Simulation summary

Co3Cu2Al (C2/m) by PBEsol => energy of formation 0.0 eV per atom
Mg4La4CdAg3In4 (#215) by HSE06 (remark: without LO-TO splitting) => top optical phonon 189 cm⁻¹
PbSnZnSe3 (#107) by HSEsol => volume 25 Å³ per atom
Pt3Al5 (#65) by r²SCAN => volume 15 Å³ per atom
RbKSc2S4 (P-6m2) by BLYP (remark: doubtful: it includes the strain energy of another functional's geometry) => energy of formation -1.9 eV per atom
AgGaCl3Br (#1) by r²SCAN => lowest optical phonon at the zone centre (negative if imaginary) 26.30 cm⁻¹
pyrite-type ZnO2, [110] axis strained by +3%, remaining dimensions unchanged by PBEsol => calculated band gap 2.1 eV [measured: ZnO2 (Pa-3): band gap = 4.5 eV (nanostructure, optical measurement)]
Au4MnS4 (#121) by HSE06 => density of states within about 0.2 eV of the Fermi level 0.418 states/eV per atom, spin polarisation near the Fermi level 31.36 %, largest spin moment on one atom 4.330 μB
Sb2Se2Te (#166), +2% strain applied along the [0001] axis by B3LYP+SOC => calculated band gap 1.1 eV
Pb3ZrTiSnO9 (#8), (010) biaxial strain, ε = -1% by r²SCAN (remark: doubtful) => mean electron mass 0.48 electron masses
SrCaFePbO6 (#216) by BEEF-vdW => net moment 0.4 μB per atom
Nb4Mn3Fe (Pmmm) by TM (remark: doubtful: it includes the strain energy of another functional's geometry) => energy of formation -0.1 eV per atom
Nb2Cu3 (#139) by r²SCAN => density of states within about 0.2 eV of the Fermi level 0.610 states/eV per atom
Ba2SrAu (#59) by r²SCAN => density 4.829 g/cm³, mean distance to the nearest neighbour 3.234 Å, lattice constant a 4.278 Å, lattice constant b 11.79 Å, lattice constant c 7.622 Å, mean distance from the Sr site to its 2 nearest neighbours 3.120 Å
Ba2GeTe3 (P-3m1) by LDA => elastic constant C13 37.56 GPa, elastic constant C33 66.37 GPa, elastic constant C44 38.64 GPa, Poisson's ratio (Hill average) 0.285, longitudinal speed of sound in a polycrystal 3.584 km/s, transverse speed of sound in a polycrystal 1.964 km/s
Cd3Be2Se4Te (#44) by PBEsol => lowest optical phonon at the zone centre (negative if imaginary) 26.09 cm⁻¹
TaNb2MoS8 (Pmm2), at 0.5 GPa by r2SCAN+D3(BJ) => longest distance from S to its first shell of neighbours 2.474 Å, change in volume -1.074 %
La2MnIr4As3 (#115) by SevenNet-l3i5 (machine-learned potential) (remark: not the ground state) => bulk modulus 129 GPa
Ge2TiSnO6 (#225) by mBJ (remark: doubtful) => hole mass (harmonic mean over directions) 1.367 m_e
Pb3ZnS4 (#31) by r²SCAN => mean electron mass 0.40 electron masses
BaMgCu (P4/nmm), +1% biaxial strain in the (001) plane by OFR2 => density of states within about 0.2 eV of the Fermi level 0.790 states/eV per atom
TaNbMn2Ni4 (#123), +1% strain applied along the [001] axis by optB86b-vdW => density of states within about 0.2 eV of the Fermi level 0.754 states/eV per atom, spin polarisation near the Fermi level -35.98 %, largest spin moment on one atom 2.238 μB
BaCaMn4As4 (#6), (001) biaxial strain, ε = -1% by r²SCAN => density of states within about 0.2 eV of the Fermi level 0.528 states/eV per atom, spin polarisation near the Fermi level 6.29 %, largest spin moment on one atom 3.591 μB
In4GaSb2As3 (#8) by r²SCAN => shortest distance from Sb to its first shell of neighbours 2.660 Å, longest distance from Sb to its first shell of neighbours 2.830 Å